First-principles data

formula & symmetry & measured & theory & remark & ΔH_f [eV per atom] \\
\hline
AgAl3As2Te2 & P-4m2, no. 115 & - & r2SCAN meta-GGA & - & -0.50 \\
PtAlSi & F-43m, no. 216 & - & vdW-DF-cx & - & -0.67 \\
TiOs2Sn & Fm-3m, no. 225 & - & DFT-LDA & - & -0.28 \\
Ga2Te3 & Cc & Ga2Te3 (α, F-43m): formation enthalpy -239 kJ/mol, or -0.495 eV/atom & DFT (PBEsol) & - & -0.27 \\
α-TiAu & - & - & RPA@r²SCAN & - & -0.44 \\
Sc2NiBi & Amm2, no. 38 & - & DFT (PBEsol) & - & -0.48 \\
LaAuS2 & R-3m & - & vdW-DF3-opt2 & - & -1.38 \\
Cs2InGaSe4 & C2, no. 5 & - & r2SCAN meta-GGA & - & -1.14 \\
Pt5SiP & P4/mmm, no. 123 & - & HSE06 hybrid DFT & - & -0.48 \\
Ti2Fe3P2 & R3m & - & PET-OMat-S (machine-learned potential) & - & -0.70 \\
IrGe & P63/mmc & IrGe (Pnma): formation enthalpy -66.2 kJ/mol, or -0.343 eV per atom (by direct synthesis calorimetry) & DFT-LDA & - & -0.27 \\
Hf2InN & R-3m, no. 166 & - & SCAN & doubtful: it includes the strain energy of another functional's geometry & -1.14 \\